Calculated properties

## monoclinic ZnHg₅S₆ (Pm)
PBE results
mean distance from the Zn site to its 4 nearest neighbours: 2.411 Å

## tetragonal ZnPbO₂ (P4mm), uniaxial strain ∥ [110]: +0.8%
rev-vdW-DF2 results
volume: 16.4 Å³/atom

## trigonal Hg₄S₂SeTe (P3m1), under biaxial strain of -1% in the (112̄0) plane
PBE results
lattice constant a: 4.383 Å
lattice constant c: 28.64 Å
density: 7.402 g/cm³
mean distance to the nearest neighbour: 2.644 Å
shortest distance from S to its first shell of neighbours: 2.570 Å
longest distance from S to its first shell of neighbours: 2.660 Å

## rhombohedral Mn₂Fe₅ (R3̄m), uniaxial strain ∥ [0001]: +3%
MEAM (force field) results
volume: 12.1 Å³/atom

## β-Ge3N4 (P63/m), +2% biaxial strain in the (0001) plane
MACE-MPA-0+D3(BJ) (machine-learned potential) results
volume: 12.8 Å³/atom

## cubic Al₃GaBi₄ (P4̄3m), under biaxial strain of +0.5% in the (001) plane
PBEsol results
volume: 32.1 Å³/atom

## Ruddlesden-Popper Ba₂SnO₄ (I4/mmm), under biaxial strain of +1.5% in the (001) plane
PBEsol results
volume: 16.8 Å³/atom
expt.: unstrained Ba2SnO4 (I4/mmm): volume = 16.17 Å³/atom (diffraction)

## MnP-type NiSi (Pnma), +1.6% biaxial strain in the (001) plane
PBEsol results
density of states within about 0.2 eV of the Fermi level: 0.240 states/eV per atom
energy relative to the unstrained cell: 5.386 meV/atom
mean in-plane stress, positive in tension: 4.619 GPa

## C49 TiSi₂ (Cmcm), uniaxially strained by +2% along [010], zero transverse strain
PBE results
mean distance to the nearest neighbour: 2.508 Å
shortest distance from Ti to its first shell of neighbours: 2.598 Å
longest distance from Ti to its first shell of neighbours: 2.861 Å

## hexagonal HfZrRe₂Si₂ (P6̄2m)
optB86b-vdW results
density of states within about 0.4 eV of the Fermi level: 0.258 states/eV per atom
energy relative to the Amm2 order: -0.721 meV/atom

## rock-salt ScS (Fm3̄m), under biaxial strain of +0.75% in the (110) plane
BLYP results
lowest optical phonon at the zone centre (negative if imaginary): 255.3 cm⁻¹

## Ge11C (P3m1), +1.6% biaxial strain in the (0001) plane, other dimensions held
PBEsol results
density of states within about 0.4 eV of the Fermi level: 0.100 states/eV per atom
energy relative to the unstrained cell: 5.808 meV/atom
mean in-plane stress, positive in tension: 2.748 GPa